Compound, Space group, Case, expt., Functional, Remark, Result
L12 TaIr₃, -, -, -, DFT (LDA), -, lowest zone-centre optic mode frequency (negative when imaginary) 131.1 1/cm
Pt2NiPdSi2, P-4m2, -, -, DFT (PBEsol), -, mean atomic volume 13.4 Å^3/atom
Hg₃STe₂, Cmc2₁, -, -, DFT (PBEsol), -, "lowest zone-centre optic mode frequency (negative when imaginary) 19.45 1/cm; κ_l,avg (300 K) 0.704 W/(m K); mean κ_lat of the monoisotopic crystal at T = 300 K 0.706 W/(m K)"
Ti₃Ir₂Ga₃, P6̄2m, constrained to the Ti₃Co₂Ga₃ lattice, -, BEEF-vdW, -, electronic density of states near the Fermi level (within about 0.2 eV) 0.415 states/eV per atom
LuTl₂InCl₆, R3, constrained to the ScTl₂InCl₆ lattice, -, DFT (PBEsol), -, ε_s 11.6
Cd₅PbSSe₅, R3, -, -, DFT (PBEsol), -, m_e* 0.20 m_0
LaPtGe₂Al, I4mm, -, -, DFT (r2SCAN), -, computed bandgap energy 0.00 eV
YFe₂S₃, P3̄m1, -, -, PBEsol+SOC, not the ground state, electronic density of states near the Fermi level (within about 0.2 eV) 1.185 states/eV per atom; highest spin moment of any atom 3.161 Bohr magnetons; magnitude of the largest atomic orbital magnetic moment 0.113 Bohr magnetons
zirconium(IV) sulfide (ZrS₂), P2₁/c, -, -, DFT (r2SCAN), -, average bond length from Zr to its 7 closest atoms 2.624 angstrom
TiRhAl₄, Cmmm, -, -, DFT (PBEsol), -, electronic density of states near the Fermi level (within about 0.2 eV) 0.712 states/eV per atom
BaLaZn₂Si₂, P3̄m1, ε_biax = +1% in the (0001) plane, -, SevenNet-l3i5 (machine-learned potential), without LO-TO splitting, highest optical phonon frequency at Γ 233 1/cm
CsGeSb, P3m1, -, -, DFT (PBEsol), -, lowest zone-centre optic mode frequency (negative when imaginary) 61.81 1/cm
Ga₃BP₄, P4̄m2, ε_biax = +0.75% in the (001) plane, -, GFN1-xTB (tight binding), without LO-TO splitting, highest optical phonon frequency at Γ 571 1/cm
magnesium metastannate (MgSnO₃), R32, -, -, DFT (r2SCAN), -, E_form -2.34 eV/atom
Au₂In₂Sb, P3̄m1, -, -, DFT (LDA), doubtful: it includes the strain energy of another functional's geometry, E_form -0.11 eV/atom
NaRbTe, P-62m, -, -, PBEsol+D3, -, computed bandgap energy 0.95 eV
NaLiGeF₆, P312, -, -, SOGGA11, -, "relative permittivity ε_r (electronic contribution, averaged over directions) 1.853; isotropically averaged refractive index n(λ → ∞) 1.361; refractive index difference n_e − n_o -0.027"
Ag4Br3I, Pm-3m, -, -, hybrid DFT (HSE06), -, E_form -0.49 eV/atom
silver gallate (AgGaO₂), I4̄2d, uniaxial strain ε = +2.4% along [110], "unstrained AgGaO2 (Pna21): volume = 13.59 Å³/atom (293 K, diffraction)", hybrid DFT (HSE06), -, mean atomic volume 13.7 Å^3/atom
Sn₂Nb₂O₇, C2/m, -, "Sn2Nb2O7 (pyrochlore, cubic, Fd-3m): band gap = 2.22 eV (powder, UV-vis diffuse reflectance)", DD-RSH-CAM+SOC, -, computed bandgap energy 2.95 eV
YPd₂Ga, Fm3̄m, -, -, BLYP, -, electronic density of states near the Fermi level (within about 0.2 eV) 0.542 states/eV per atom; Fermi velocity averaged over the Fermi surface 6.440 10⁵ m/s
BaAl₃, Pmmm, -, -, PBEsol+D3(BJ), -, electronic density of states near the Fermi level (within about 0.2 eV) 0.338 states/eV per atom
cobalt monoboride (CoB), I4₁/amd, -, -, TPSS, -, E_form -0.39 eV/atom
Ti₆CuRu₂Zn₃, Cmmm, -, -, HSEsol, -, mean atomic volume 14.4 Å^3/atom